First-principles data

FeSi-type RuSi in P213; HSE06; theoretical largest energy gap near the Fermi level: 0.775 eV; theoretical energy gap between occupied and unoccupied states: 0.775 eV [measured: band gap = 0.26 eV (electrical transport)]
Bi2CaO6 in P-31m, no. 162, neutral vacant bismuth site, calculated in a cell of 27 atoms; HSE06 (remark: doubtful); theoretical largest energy gap near the Fermi level: 1.104 eV
SnCdCu2S2Se2 in Fmm2, no. 42, lead dopant on a tin site, substituted fraction x = 1/4; HSE06 (remark: doubtful); theoretical largest energy gap near the Fermi level: 0.639 eV
WBaO4 in C2/c, no. 15; N12-SX; theoretical largest energy gap near the Fermi level: 6.596 eV; theoretical energy gap between occupied and unoccupied states: 6.596 eV
BiOsBa2O6 in R-3, no. 148; r²SCANh (remark: not the ground state); theoretical largest energy gap near the Fermi level: 1.994 eV; theoretical energy gap between occupied and unoccupied states: 1.994 eV; maximum local spin moment: 1.671 μB
ScY3O6 in Cmc21, no. 36, neutral yttrium-on-scandium antisite defect, calculated in a cell of 40 atoms; PBEsol; theoretical largest energy gap near the Fermi level: 3.835 eV; theoretical energy gap between occupied and unoccupied states: 3.835 eV
AlGaInP3 in P21, no. 4, thallium dopant on an indium site, substituted fraction x = 1/8; LDA; theoretical largest energy gap near the Fermi level: 1.189 eV; theoretical energy gap between occupied and unoccupied states: 1.189 eV
juangodoyite CuNa2C2O6, silver dopant on a sodium site, substituted fraction x = 1/8; HSE06 (remark: doubtful); theoretical largest energy gap near the Fermi level: 3.489 eV